Bi replacing S (Bi_S) (next to 4 Cd) in trigonal ordered Cd0.5Hg0.5S (space group P3m1) (1-in-16 replacement) was studied in DFT (r2SCAN), where its a equals 4.191 Å, its cell length c equals 13.86 Å, its average bond length at the dopant site (4 nearest neighbors) equals 2.821 Å and its relative change in volume per atom equals 2.487 %.
Within PBEsol+DMFT, hexagonal DyY3Ni2Ge6 (space group P6/mmm) is found to have a max. long-lived d moment (PM state) of 0.031 μB, an instantaneous d-shell moment (maximum over sites) of 0.971 μB and an effective mass enhancement of 1.065.
orthorhombic La3Ni3Ge2 (space group Cmcm) was studied in DFT (LDA), where its electronic DOS in a window of about ±0.4 eV centered on the Fermi energy equals 0.820 states/eV per atom.
Within DFT (r2SCAN), the (1 0 0) face of tetragonal V8Cr (space group I4/mmm) (thickness t = 13.3 Å) is found to have an electronic DOS in a window of about ±0.2 eV centered on the Fermi energy of 1.156 states/eV per atom.
In experiments on SrSnO3 (Pnma), the volume is 13.13 Å³/atom (diffraction). Within DFT (r2SCAN), cubic SrSnO3 (space group Pm-3m) is found to have an average volume per atom of 13.5 Å³ per atom.
Ge replacing In (Ge_In) in hexagonal Hf4ZnInC2 (space group P-6m2) (1-in-4 replacement) was studied in r²SCAN+SOC, where its electronic DOS in a window of about ±0.4 eV centered on the Fermi energy equals 0.419 states/eV per atom.
Within DFT (PBEsol), Te replacing Cl (Te_Cl) in orthorhombic Ba3SiCl2 (space group Immm) (1-in-10 replacement) (remark: doubtful: it relaxed to a cell whose proportions differ from the given one's by over 8%) is found to have a substitutional energy of 1.06 eV.
Within DFT (r2SCAN), La2FeAlO6 (space group I4/m) (remark: not the ground state) is found to have a largest atomic spin magnetic moment of 4.037 μB.